Formula  Space group  System  experiment  Theory  Remark  Calculated band gap E<sub>g</sub> [eV]
orthorhombic perovskite SrZrO<sub>3</sub>  Pnma, No. 62  ε = +2.4% along [100], all other strain components zero  -  r2SCAN  -  4.22
PbGeAs<sub>2</sub>  I-42d, No. 122  at a pressure of 3 GPa  -  TM  doubtful: it relaxed to a cell whose proportions differ from the given one's by over 8%  0.00
intermetallic CuZnGa<sub>2</sub>  Cmcm, No. 63  -  -  HSE06  -  0.00
Sn<sub>3</sub>Ge<sub>12</sub>Pb  P3m1, No. 156  ε = +1% along [11-20], all other strain components zero  -  r²SCAN+D3(BJ)  -  0.00
TiSnPtSe6  P312  at 8 GPa  -  LDA  -  0.00
Tl<sub>2</sub>CdGeO<sub>4</sub>  I-4, No. 82  with the lattice vectors of K<sub>2</sub>CdGeO<sub>4</sub>  -  HSE06  -  2.92
TiCoB2  P21/c  -  -  LDA  -  0.00
Ag2InAsSe4  I-4  -  -  HSE06  -  1.37
Ca<sub>3</sub>AsBrCl<sub>2</sub>  P4/mmm, No. 123  with the lattice vectors of Ca<sub>3</sub>PBrCl<sub>2</sub>  -  HSE06  -  2.57
gamma-FeSi<sub>2</sub>  -  +4.5% [110]/[001] shear strain  unstrained FeSi2 (beta (orthorhombic), Cmce): band gap 0.81 eV (single crystal, 4 K, optical transmission)  LDA  -  0.00
NaO2Cl  C2/c  -  -  AM05  -  2.43
Na2SrCdSb2  P-4m2  -  -  AK13  -  1.64
Ga  Pa-3, No. 205  -  Ga (Cmce): band gap 0 eV (a metal, no gap)  HSE12s  -  0.00
C<sub>8</sub>H<sub>7</sub>PO<sub>2</sub>  P2<sub>1</sub>, No. 4  -  -  rVV10  -  2.37
CsSrCO<sub>3</sub>F  P-6m2, No. 187  under biaxial strain of -3% in the (11-20) plane  -  HSE06  -  6.12
vanadium manganese selenide (V<sub>3</sub>MnSe<sub>8</sub>)  R-3m, No. 166  -  -  OFR2  not the ground state  0.00